Simulation summary

compound	symmetry	case	measured	method	remark	result
GeC	P2/m	-	-	PET-OMat-S+D3(BJ) (machine-learned potential)	-	volume 15.0 Å³/atom
Au<sub>3</sub>Ag<sub>5</sub>	I-4m2, no. 119	(100)-oriented surface, 6.1 Å thick film	-	PBEsol	-	surface energy 1.19 J/m2
ordered Hf<sub>0.2</sub>Zr<sub>0.8</sub>C	I4/mmm, no. 139	neutral Zr<sub>Hf</sub> center, supercell size: 50 atoms	-	PBEsol	-	mean outward shift of the defect site's first shell of neighbours 0.013 Å; largest shift of a host atom 0.014 Å
Rh3PtAl4	P4/mmm	(110) surface, 10.4 Å film	-	HSE06	-	calculated band gap 0.00 eV
Mg<sub>3</sub>HgTe<sub>3</sub>Se	R3m, no. 160	-	-	PBEsol	-	volume 31.8 Å³/atom
ordered HgSe<sub>0.5</sub>Te<sub>0.5</sub>	I-42d, no. 122	(110)-oriented surface, 6.7 Å thick film	-	PBEsol	-	calculated smallest direct gap 0.729 eV
RhSb<sub>3</sub>S<sub>8</sub>	R-3m, no. 166	-	-	PET-OMAD-S (machine-learned potential)	doubtful: it includes the strain energy of another functional's geometry	energy of formation -0.28 eV/atom
LaAuGe<sub>2</sub>	P2<sub>1</sub>/m, no. 11	-	-	PBEsol	-	volume 21.6 Å³/atom
ordered K<sub>0.6</sub>Na<sub>0.4</sub>I	Immm, no. 71	(010)-oriented surface, 6.8 Å thick film	-	GAM	doubtful: it includes the strain energy of another functional's geometry	surface energy 0.09 J/m2
Zr<sub>3</sub>InC	C2/m, no. 12	(110)-oriented surface, 8.4 Å thick film	-	r2SCAN+SOC	-	surface energy 1.80 J/m2
YSc<sub>6</sub>GaN<sub>8</sub>	Pmm2, no. 25	As<sub>N</sub> center (site 4 of 8), site fraction 1/16	-	r2SCAN+rVV10+SOC	doubtful: it includes the strain energy of another functional's geometry	substitution energy 4.83 eV
Ta<sub>2</sub>NbMo<sub>9</sub>	Immm, no. 71	-	-	r2SCAN+SOC	doubtful: it includes the strain energy of another functional's geometry	energy of mixing from NbMo3 and TaMo3 in the Fm-3m structure -0.104 meV/atom
VIr<sub>2</sub>Al<sub>8</sub>	Immm, no. 71	-	-	PBEsol	-	elastic Debye temperature 512.6 K
Ru	R-3m	(0001) surface, 4.3 Å film	Ru (P63/mmc): work function = 5.52 eV (single crystal, (0001) face, photoemission)	optB86b-vdW	-	work function 5.24 eV
ordered Ga<sub>0.5</sub>Al<sub>0.5</sub>P	R-3m, no. 166	(11-20)-oriented surface, 9.6 Å thick film	-	PBEsol	-	ionization energy 5.21 eV
FePd<sub>6</sub>Zn<sub>5</sub>	C2/m, no. 12	(100)-oriented surface, 13.0 Å thick film	-	PBEsol+DMFT	-	largest lasting moment of a d shell in the paramagnet 2.751 μB; largest instantaneous moment of a d shell 2.847 μB
Mo3Ru2Ni	P-6m2	-	-	r2SCAN+rVV10	-	energy of formation 0.13 eV/atom
rock salt indium monoselenide	-	(001)-oriented surface, 11.6 Å thick film	InSe (R3m): work function = 4.5 eV ((001) face, XPS secondary-electron cutoff)	r2SCAN	doubtful	work function 4.27 eV
Pt3Ag	R-3m	-	Pt3Ag (Pm-3m): volume = 14.83 Å³/atom (diffraction)	vdW-DF3-opt1	-	volume 15.5 Å³/atom
Y<sub>3</sub>Zn<sub>2</sub>Ga	P-3m1, no. 164	-	-	PBEsol	without LO-TO splitting	top optical phonon 176 cm-1
AlB2-type thorium disilicide	-	(11-20)-oriented surface, 12.3 Å thick film	bulk ThSi2 (β, P6/mmm): band gap = 0 eV (a metal, no gap)	HISS	-	calculated band gap 0.00 eV
Pb3SSe2	P21/m	(100) surface, 14.8 Å film	-	HSEsol	-	electron affinity 3.97 eV
LaY<sub>3</sub>O<sub>6</sub>	Cm, no. 8	-	-	HSE06	-	elastic Debye temperature 360.8 K
CdAlSbTe	R3m	Ag substituting for Cd, 1 in 7	-	MACE-MPA-0+D3(BJ) (machine-learned potential)	-	substitution energy 0.64 eV